Simulation summary

With HSE06 hybrid DFT, we obtain for Bi₄GeTe₇ in P3̄m1, no. 164 a theoretical minimum direct band gap of 1.24 eV. In experiments on it, the band gap is 0.22 eV (0 K).
Calculations on Li₂B₄O₇ in I4₁cd, no. 110 with r2SCAN+D4 yield a theoretical minimum direct band gap of 6.82 eV. Measurements on it find an optical gap of 7.3 eV (absorption edge).
Calculations on europium iron garnet (Eu₃Fe₅O₁₂) with HSEsol yield a theoretical minimum direct band gap of 2.93 eV.
With HLE17, we obtain for Sm2Mn3Sb4S12 in C2/m (on the r2SCAN structure) (remark: 4f levels left out) a theoretical minimum direct band gap of 1.82 eV. As measured, it has an optical gap of 1.5 eV.
Calculations on vacancy-ordered double perovskite Rb2TeBr6 in Fm-3m (on the r2SCAN+rVV10 structure) with an optimally tuned hybrid with spin-orbit coupling yield a theoretical minimum direct band gap of 3.49 eV.
Calculations on the cesium gadolinium cadmium selenide CsGdCdSe₃ in Cmcm, no. 63 (on the r2SCAN+rVV10 structure) with r2SCAN0 yield a theoretical minimum direct band gap of 4.08 eV. In the lab, it shows a band gap of 2.6 eV (single crystal, (010) face).
Calculations on Sb2O5 in C2/c with r2SCAN+D4 yield a theoretical minimum direct band gap of 1.47 eV.
Calculations on BiTeCl in P6₃mc, no. 186 with MS2 yield a theoretical minimum direct band gap of 1.65 eV. In the lab, it shows a band gap of 0.7 eV (polar hexagonal layered, optical spectroscopy).
Calculations on BaFeSi₄O₁₀ in P4/ncc, no. 130 with r2SCAN meta-GGA yield a theoretical minimum direct band gap of 2.10 eV.
With CAM-B3LYP, we obtain for ceria (CeO2) in Fm-3m (on the r2SCAN structure) a theoretical minimum direct band gap of 6.81 eV. When CeO2 (Fm-3m) is measured, the smallest direct gap is 3.37 eV (fluorite, powder, diffuse reflectance).
Calculations on the barium cobalt tungsten oxide Ba₂CoWO₆ in Fm3̄m, no. 225 with r2SCANh yield a theoretical minimum direct band gap of 2.81 eV.
Calculations on Li₂PbGeS₄ in I4̄2m, no. 121 with HSE06 hybrid DFT yield a theoretical minimum direct band gap of 3.15 eV.